Crystal, Space group, System, expt., Functional, Remark, Net moment [μB per atom]
hexagonal manganese antimonide, "P63/mmc, no. 194", -, saturation moment per atom = 1.76 μB (0 K), PBEsol, -, 1.49
post-perovskite calcium iridate, -, "+1% biaxial strain in the (001) plane, other dimensions held", "unstrained CaIrO3 (Cmcm): saturation moment per atom = 0.008 μB (polycrystal, 5 K, SQUID magnetometry)", PBE, -, 0.16
trigonal Cs2In2Mn2O7, "P-31m, no. 162", -, -, r2SCAN, -, 0.61
VSeTe, -, "two-dimensional (2D) nanosheet, +1% biaxial strain in its plane", -, AM05, -, 0.33
hexagonal CoPd, "P-6m2, no. 187", -, "CoPd (Fm-3m): saturation moment per atom = 1.16 μB (extrapolated to 0 K and infinite field, magnetic induction)", revTPSS, -, 1.11
beta-chromium phosphate, -, -3% biaxial strain in the (001) plane, -, r2SCAN, not the ground state, 0.50
rhombohedral LuNiFeO4, "R3m, no. 160", "+3.6% biaxial strain in the (0001) plane, other dimensions held", -, PBE, doubtful, 0.79
cubic Ru3HgC, "Pm-3m, no. 221", "-3% uniaxial strain along [110], other dimensions held", -, rev-vdW-DF2, doubtful, 0.00
trigonal HfSnVTe6, "P3m1, no. 156", -, -, optB88-vdW, -, 0.16
monoclinic Fe7Pt4Ni3, "Pm, no. 6", -, -, PBEsol, -, 1.61
TiVO4, Cmmm, +0.5% uniaxial strain along [001], -, PBEsol, -, 0.17
cubic Laves phase HfCo2, -, spins alternating (001) planes, -, PBE, doubtful, 0.00
orthorhombic NaCoSiO4, "Pnma, no. 62", -, -, r2SCAN, -, 0.00
tetragonal RbCuScN2, "P-4m2, no. 115", +3% uniaxial strain along [100], -, r2SCAN, -, 0.18
rhombohedral LiMnC2O6, "R32, no. 155", -, -, PBE+D2, -, 0.40
tetragonal EuPdRuAs2, "P4/nmm, no. 129", -, -, WC, -, 1.36